Calculated properties

DFT (r2SCAN) run on Mo₃Nb₅ (P4/mmm) finished: imaginary dielectric function ε2 (interband only) at 0.5 eV = 69, imaginary dielectric function ε2 (interband only) at 0.75 eV = 46, imaginary dielectric function ε2 (interband only) at 1 eV = 32, imaginary dielectric function ε2 (interband only) at 1.25 eV = 29, imaginary dielectric function ε2 (interband only) at 1.5 eV = 28, imaginary dielectric function ε2 (interband only) at 2 eV = 26
DFT (r2SCAN) run on Ba2LaPdO6 (Fm-3m) finished: K0 = 128 GPa
DFT (r2SCAN) run on Al₂Ni₂Si (P-3m1) finished: reflectance dip wavelength = 740 nm, reflectance at the dip = 43 %
hybrid DFT (HSE06) run on Hg₃AsI₃ (Pm) finished: theoretical minimum vertical gap between the valence and conduction bands = 1.06 eV, theoretical electronic band gap Eg with SOC included = 0.95 eV, theoretical lowest direct energy gap with spin–orbit effects = 0.95 eV
r²SCAN+rVV10 run on NiS2F2 (P-1) (remark: metallic, and in good metals electrons carry most of the heat) finished: bulk/shear modulus ratio = 1.93, longitudinal wave velocity = 4.49 km s⁻¹, transverse speed of sound = 2.49 km s⁻¹, average sound velocity = 2.77 km s⁻¹, θ_Debye = 337 K, κph,min = 0.88 W m-1 K-1
DFT (r2SCAN) run on RhSb3 (Im-3) finished: g(EF) = 0.003 per eV per atom
DFT (r2SCAN) run on AlIn₂Mg₉ (P4/mmm) finished: reflectance at a wavelength of 450 nm = 84 %, reflectance at a wavelength of 550 nm = 82 %, reflectance at a wavelength of 633 nm = 83 %, reflectance at a wavelength of 650 nm = 83 %
DFT (r2SCAN) run on La2WO6 (Pmn21) finished: band gap pressure coefficient = 9.5 meV/GPa, theoretical V(dE_g/dV) = -1.22 eV, theoretical change in the smallest direct energy gap per unit volumetric strain = -1.18 eV, bulk modulus of elasticity = 128 GPa
DFT (r2SCAN) run on AgPt₂V (P4/mmm) finished: CIELAB lightness L* = 84, CIE a* = -3, CIELAB yellow-blue coordinate b* = 3, chroma C* = 4
r²SCAN+U shifted to the HSE06 gap run on dysprosium ferrite (Pnma) finished: real part of the refractive index for E ∥ a at 589 nm = 2.28, n (E ∥ b, λ = 589 nm) = 2.23, index of refraction along c at a wavelength of 589 nm = 2.26
DFT (r2SCAN) run on IrAlSr₄O₈ (P2₁/c) finished: magnetisation μ0M = 0.12 T, spin polarisation at the Fermi level = -100 %
DFT (r2SCAN) run on Ga₂Pd₆Sb (P-62m) finished: principal EFG component Vzz at the Ga site = 7.85 ×10²¹ V/m², electric field gradient asymmetry η at the gallium nucleus = 0.00, size of the Ga NMR quadrupolar coupling CQ = 32.5 MHz, frequency of the uppermost Ga NQR line = 16.2 MHz, principal EFG component Vzz at the Sb site = 10.8 ×10²¹ V/m², electric field gradient asymmetry η at the antimony nucleus = 0.00
DFT (r2SCAN) run on β-ErB₃H₁₂ finished: heat of formation = -0.34 eV atom⁻¹
r²SCAN+rVV10 run on AgBr₃ (R-3m) finished: distance to the convex hull = 42 meV/atom, crystal binding energy relative to isolated atoms = 2.09 eV atom⁻¹, calculated density = 4.79 g/cm^3
r²SCAN+rVV10 run on SiAs₄Se₈ (F-43m) finished: mean net atomic charge of Si from Bader analysis = 2.14 e, mean net atomic charge of As from Bader analysis = 0.67 e, mean net atomic charge of Se from Bader analysis = -0.60 e
DFT (r2SCAN) run on IrAgAsO₆ (P-31c) finished: volume scaling exponent of the magnetic moment = 3.35, bulk modulus of elasticity = 72.0 GPa
DFT (r2SCAN) run on IrSe2 (Pnma) finished: real part of the relative permittivity at 633 nm = 9.2, imaginary part of the dielectric function at 633 nm = 14
DFT (r2SCAN) run on IrMgNaO₄ (Imma) finished: electron occupation of the 5d subshell per iridium atom = 6.4, mean energy of the filled iridium 5d states measured from the valence band edge = -3.93 eV, electron occupation of the 2p subshell per oxygen atom = 5.0, mean energy of the filled oxygen 2p states measured from the valence band edge = -3.35 eV
r²SCAN+U run on Hf₄Cu₃SrO₁₂ (Im-3) finished: distance to the convex hull = 40 meV/atom, calculated density = 8.41 g/cm^3, energy of formation including the spin-orbit interaction = -2.892 eV atom⁻¹
r²SCAN+U+rVV10 run on Ti₃SBr₇ (P3m1) finished: electron band mass = 2.80 m_e
DFT (r2SCAN) run on full-Heusler SnPd₂Sc finished: volume per atom = 17.5 Å3/atom [lab value: volume = 17.19 Å³/atom (diffraction)]
DFT (r2SCAN) run on AuPdSc (Cmcm) finished: ρ × λ (worst axis) = 13.9 ×10⁻¹⁶ Ω m²
DFT (r2SCAN) run on Al₃YbSrO₇ (Cmm2) finished: closest Al–O contact distance = 1.72 Å, closest Yb–O contact distance = 2.21 Å, closest Sr–O contact distance = 2.50 Å
DFT (r2SCAN) run on PdRhMg₂ (P4/mmm) finished: imaginary dielectric function ε2 (interband only) at 3 eV = 9.2, imaginary dielectric function ε2 (interband only) at 5 eV = 5.0
DFT (r2SCAN) run on Al₃Au₄Sc₂ (Cmce) finished: closest Au–Al contact distance = 2.52 Å, closest Sc–Au contact distance = 2.97 Å
DFT (r2SCAN) run on NaBeVSe3 (Cmcm) finished: closest Be–Se contact distance = 2.23 Å, closest V–Se contact distance = 2.57 Å, closest Na–Se contact distance = 3.01 Å
DFT (r2SCAN) run on Yb-124 (Cu₄YbBa₂O₈) finished: largest spin magnetic moment in an atom-centered sphere = 0.87 μ_B
DFT (r2SCAN) run on La2Ni3ZnP4 (P-4m2) finished: closest Ni–P contact distance = 2.29 Å, closest Zn–P contact distance = 2.44 Å, closest La–P contact distance = 3.06 Å
DFT (r2SCAN) run on SnAu₅Mg₄ (P4/mmm) finished: ρ × λ (worst axis) = 14.1 ×10⁻¹⁶ Ω m²
r²SCAN shifted to the HSE06 gap run on CaSiAs₂ (I-42d) finished: refractive index in the long-wavelength limit = 3.06, high-frequency dielectric constant ε∞ = 9.37, n(589 nm) = 3.52, Δn(λ → ∞) = 0.197, optical anisotropy Δn (589 nm) = 0.160, E_onset (direct absorption, α = 1/μm) = 2.37 eV
DFT (r2SCAN) run on ScNiCu2 (I4/mmm) finished: g(EF) = 0.43 per eV per atom
hybrid DFT (HSE06) run on SnAu₆Sr₂ (Fm-3m) finished: theoretical band gap = 0.00 eV